crystal & symmetry & system & functional & remark & result & expt. \\
\hline
NaHgF3 & R3c & (11-20) surface, 8.8 Å film & DFT (PBEsol) & - & conduction band minimum below the vacuum level 5.0 eV & - \\
Zn₂Zr₃Sc₂(11-20) surface & #160 & film 9.5 angstroms in thickness & DFT (r2SCAN) & doubtful: the average over energy may be far from the value at the Fermi level itself, and can even change the other way & density of electronic states g(E) within roughly 0.2 eV on either side of the Fermi level 0.982 states/eV per atom & - \\
Ni₂Ge & #194 & Pt replacing Ni (14-fold site), 1/24 substitution & r2SCAN+rVV10 & - & density of electronic states g(E) within roughly 0.4 eV on either side of the Fermi level 0.541 states/eV per atom & - \\
Sr₄Sb₂O & #107 & - & SCAN+rVV10 & - & hole eff. mass (directional harmonic avg.) 0.310 m_e & - \\
IrTa & #51 & Mo replacing Ir (site 2 of 2), 1/12 substitution & DFT (PBEsol) & doubtful: the cell, or its vacuum, may be too small for this result & density of electronic states g(E) within roughly 0.4 eV on either side of the Fermi level 0.740 states/eV per atom & - \\
Zr₁₂HfMg₃ & #123 & Cu replacing Mg (site 1 of 2), 1/6 substitution & hybrid DFT (HSE06) & - & density of electronic states g(E) within roughly 0.4 eV on either side of the Fermi level 0.858 states/eV per atom & - \\
InAu₃Sb₂(001) surface & #139 & film 8.6 angstroms in thickness & SOGGA & - & density of electronic states g(E) within roughly 0.2 eV on either side of the Fermi level 0.390 states/eV per atom & - \\
Sc3Ni8In & P3m1 & - & optB86b-vdW & - & density of electronic states g(E) within roughly 0.4 eV on either side of the Fermi level 0.839 states/eV per atom & - \\
BiIn2Sb3Te9 & P1 & neutral F interstitial, 30-atom cell, from the pure elements & PET-MAD-S 1.6 (machine-learned potential) & doubtful: it includes the strain energy of another functional's geometry & E_f -2.4 eV & - \\
Pt₂Nb₃Ta₃(10-10) surface & #155 & film 4.2 angstroms in thickness & HSE03 & - & computed VBM–CBM gap 0.0 eV & - \\
Rb2RuCl5Br & I4mm & (100) surface, 10.6 Å film & hybrid DFT (HSE06) & - & computed VBM–CBM gap 1.6 eV & - \\
Al₈Ni₄Pt₂IrCu & #12 & - & DFT (r2SCAN) & - & cell volume per atom 13 Å^3/atom & - \\
Pt₂GdGe₂ & #129 & - & PET-OMat-S (machine-learned potential) & - & wavenumber of the lowest-lying optical phonon at the Brillouin zone centre (negative if imaginary) 46.69 cm^-1 & - \\
ScFe4Si2 & P42/mnm & - & DFT (PBEsol) & - & lattice parameter along the a axis 6.794 Å; cell length c 3.704 Å; density 6.302 g/cc; average nearest-neighbour interatomic distance 2.346 Å; separation of the closest pair of atoms 2.283 Å & a = 6.947, c = 3.796 Å (ZrFe4Si2 type, X-ray diffraction) \\
Al₃Cu₄ & #148 & neutral Al vacancy defect, supercell size: 28 atoms, chemical potential limit: Cu-rich & TM & doubtful: it includes the strain energy of another functional's geometry & E_f 0.5 eV & - \\
Bi₂Rh₃Se₂ & #12 & P replacing Se, 25% P doping & rMGGAC & - & density of electronic states g(E) within roughly 0.4 eV on either side of the Fermi level 0.469 states/eV per atom & - \\
CuAgSr₂O₄ & #123 & - & SevenNet-0 (machine-learned potential) & - & G_VRH 44.35 GPa; polycrystalline Young's modulus (Hill) 113.7 GPa; second-order elastic constant C11 211.0 GPa; second-order elastic constant C12 71.50 GPa; second-order elastic constant C13 31.74 GPa; second-order elastic constant C33 127.4 GPa & - \\
Al₄BaO₇ & #15 & neutral O vacancy defect (site 3 of 4), 48-atom supercell, elemental reference states & BEEF-vdW & doubtful: it includes the strain energy of another functional's geometry & E_f 6.0 eV & - \\
MoTa₂Zr₂C₅ & #8 & B replacing C (next to 6 Ta), 1/15 substitution & MACE-MPA-0 (machine-learned potential) & - & ΔE_sub 0.0 eV & - \\
ZnAu₆Nb & #123 & - & DFT (r2SCAN) & - & cell volume per atom 17 Å^3/atom & - \\
Hf2TiVMo8 & P-4m2 & - & OFR2 & - & density of electronic states g(E) within roughly 0.4 eV on either side of the Fermi level 0.705 states/eV per atom & - \\
Zn₂CdBe₂Se₅ & #160 & neutral Se vacancy defect (next to 1 Be and 3 Zn), 40-atom supercell, elemental reference states & PET-OMat-S (machine-learned potential) & - & E_f 3.6 eV & - \\
InAgS₂(100) surface & #31 & film 10.3 angstroms in thickness & BEEF-vdW & - & ionization potential 5.8 eV & - \\
In8Te2Se3S3 & Cm & sheet, 1 layer & SevenNet-l3i5+D3(BJ) (machine-learned potential) & - & cleaving energy 0.2 J/m² & - \\
ScNbPd6 & P4/mmm & neutral Nb-on-Sc antisite, 32-atom cell, from the pure elements & LAK & doubtful: it includes the strain energy of another functional's geometry & E_f 2.8 eV & - \\
TiZr₃Se₈ & #166 & In replacing Zr, 1/6 substitution & HSE06+D3(BJ) & - & computed maximum bandgap in the neighbourhood of the Fermi energy 0.257 eV; computed HOMO-LUMO gap 0.000 eV & - \\
Bi2Ge3O9 & P63/m & - & DFT (r2SCAN) & - & lattice parameter along the a axis 7.001 Å; cell length c 9.902 Å & a = 7.006, c = 9.786 Å (diffraction) \\
Ni₂Co₂Ru₃ & #166 & - & DFT (PBEsol) & - & density of electronic states g(E) within roughly 0.2 eV on either side of the Fermi level 1.416 states/eV per atom; spin polarization around the Fermi energy -12.48 %; G_VRH 148.5 GPa; polycrystalline Young's modulus (Hill) 375.1 GPa; second-order elastic constant C11 500.5 GPa; second-order elastic constant C12 181.8 GPa & - \\
LaZnAsN & R3m & (11-20) surface, 5.9 Å film & hybrid DFT (HSE06) & - & density of electronic states g(E) within roughly 0.2 eV on either side of the Fermi level 0.453 states/eV per atom & - \\
Cu₄PdSc & #216 & - & hybrid DFT (HSE06) & doubtful: it includes the strain energy of another functional's geometry & formation enthalpy -0.4 eV/atom & - \\
NiIrGe₂ & #26 & neutral Ge vacancy defect (next to 2 Ge, 2 Ir and 4 Ni), 32-atom supercell, elemental reference states & rev-vdW-DF2 & doubtful: it includes the strain energy of another functional's geometry & E_f 2.6 eV & - \\
WTi₄Ge₃(101) surface & #140 & film 11.3 angstroms in thickness & EV93 & - & electron work function 3.5 eV & - \\